DFT results

Formula & Space group & Case & Functional & Remark & Result & expt. \\
\hline
LiSnBr3 & R3c, No. 161 & - & HISS & - & calculated minimum direct band gap 3.885 eV & - \\
aluminum & I4/mmm, No. 139 & (110) facet, 10.0 Å film & DFT-PBEsol & - & WF 4.3 eV & Al (fcc, Fm-3m): work function 4.06 eV ((110) face) \\
Ba4Mo2S7O & C2/m, No. 12 & - & DFT (r2SCAN) & - & formation enthalpy -1.8 eV atom⁻¹ & - \\
CdInGaO4 & Cm & neutral Cd vacancy, 28-atom cell, from the pure elements & DFT (r2SCAN) & - & defect formation energy 5.4 eV & - \\
CdHgZnS3 & P1, No. 1 & neutral S vacancy defect (VS) (site 4 of 4), 24-atom cell, from the pure elements & PET-OMAD-S+D3(BJ) (machine-learned potential) & - & defect formation energy 2.8 eV & - \\
Ir2Ni & I4/mmm & - & DFT (r2SCAN) & - & mean density of states in a window of roughly ±0.2 eV centred on EF 1.092 states/eV per atom; Fermi velocity averaged over the Fermi surface 4.604 10⁵ m/s & - \\
ordered PtS0.5Se1.5 & - & 2D slab & DFT-PBEsol & - & E_vac − E_VBM 5.9 eV & - \\
K2PtH4 & P42/mnm, No. 136 & (100) facet, 13.9 Å film & DFT (LDA) & - & E_vac − E_VBM 5.0 eV & - \\
ZrCrB & P4/nmm, No. 129 & (001) facet, 13.4 Å film & DFT (r2SCAN) & - & WF 3.6 eV & - \\
Mg3RhPt2 & P-3m1, No. 164 & neutral Pt vacancy defect (VPt) (site 2 of 3), 48-atom cell & OFR2 & - & mean density of states in a window of roughly ±0.4 eV centred on EF 0.281 states/eV per atom & - \\
bismuth oxyselenide & C2/c, No. 15 & - & hybrid DFT (HSE06) & - & calculated minimum direct band gap 2.162 eV & - \\
CoNiCu2 & P3m1, No. 156 & (11-20) facet, 5.0 Å film & MACE-MPA-0 (machine-learned potential) & - & γ_surf 2.0 J/m² & - \\
RbSn2Br5 & Fmmm & - & DD-RSH-CAM & - & calculated maximum gap around the Fermi energy 3.847 eV; calculated energy separation between the highest filled and lowest empty states 3.847 eV & RbSn2Br5 (I4/mcm): optical gap 3.08 eV (powder, 295 K, diffuse reflectance) \\
Ba3Au & R-3m, No. 166 & (11-20) facet, 13.8 Å film & r²SCAN+D4+SOC & - & γ_surf 0.4 J/m² & - \\
scandium antimonide & P63/mmc, No. 194 & - & DFT-PBEsol & doubtful & mean density of states in a window of roughly ±0.4 eV centred on EF 0.240 states/eV per atom & - \\
ordered Mg0.5Cd0.5S & Cm, No. 8 & (010) facet, 8.1 Å film & PET-MAD-S 1.6 (machine-learned potential) & - & γ_surf 0.6 J/m² & - \\
Ta8Sn & I4/mmm & (110) surface, 20.8 Å film & MS-B86bl & - & WF 4.7 eV & - \\
GeSi5 & P63mc, No. 186 & neutral Si vacancy defect (VSi) (site 4 of 5), 48-atom cell & WC & doubtful: the cell, or its vacuum, may be too small for this result & calculated maximum gap around the Fermi energy 0.235 eV; calculated energy separation between the highest filled and lowest empty states 0.235 eV & - \\
Ba2ZnGa4Ge3 & P-4m2, No. 115 & neutral Ba vacancy defect (VBa), 30-atom cell & r²SCAN+SOC & - & mean density of states in a window of roughly ±0.4 eV centred on EF 0.299 states/eV per atom & - \\
CrSb3Se8 & R-3m, No. 166 & - & rev-vdW-DF2 & - & atomic volume 25 A^3/atom & - \\
MnCu3Te4 & P-43m & - & hybrid DFT (HSE06) & - & calculated band gap 0.0 eV & - \\
AuAg2S2 & I4/mmm, No. 139 & (101) facet, 7.2 Å film & r²SCAN+SOC & - & WF 5.6 eV & - \\
silver nickelate & C2/c, No. 15 & (001) facet, 5.0 Å film & HSE12 & - & net magnetization 0.2 μ_B/atom & - \\
YAgS2 & P3m1, No. 156 & Zn atom occupying an Ag lattice site (ZnAg), 1 in 9 & r²SCAN+D3(BJ) & - & substitution energy 0.7 eV & - \\
AuSn2Sb & R3m & neutral Au vacancy, 28-atom cell, from the pure elements & DFT (r2SCAN) & doubtful & defect formation energy 0.5 eV & - \\
ZrTiPd & P4/mmm, No. 123 & (110) facet, 9.0 Å film & r²SCAN+D3(BJ)-ATM & - & mean density of states in a window of roughly ±0.2 eV centred on EF 1.076 states/eV per atom & - \\
CoCrP2 & Pmc21, No. 26 & (010) facet, 11.5 Å film & r²SCAN+rVV10 & - & WF 4.0 eV & - \\
HfSTe & Pm, No. 6 & - & HSE06+D3(BJ) & - & mean density of states in a window of roughly ±0.4 eV centred on EF 0.063 states/eV per atom & - \\
Co3IrAl4 & Pmmm & - & DFT-PBEsol & - & formation enthalpy -0.7 eV atom⁻¹ & - \\
KHI2 & I4/mcm, No. 140 & (100) facet, 3.9 Å film & DFT-PBEsol & - & calculated band gap 4.2 eV & - \\
Li3Al2GaO6 & Cm, No. 8 & - & DFT-PBEsol & - & static relative permittivity 9 & - \\
Mg2PdSn2 & I41/amd & (001) surface, 9.8 Å film & mBEEF & doubtful: it includes the strain energy of another functional's geometry & γ_surf 0.8 J/m² & - \\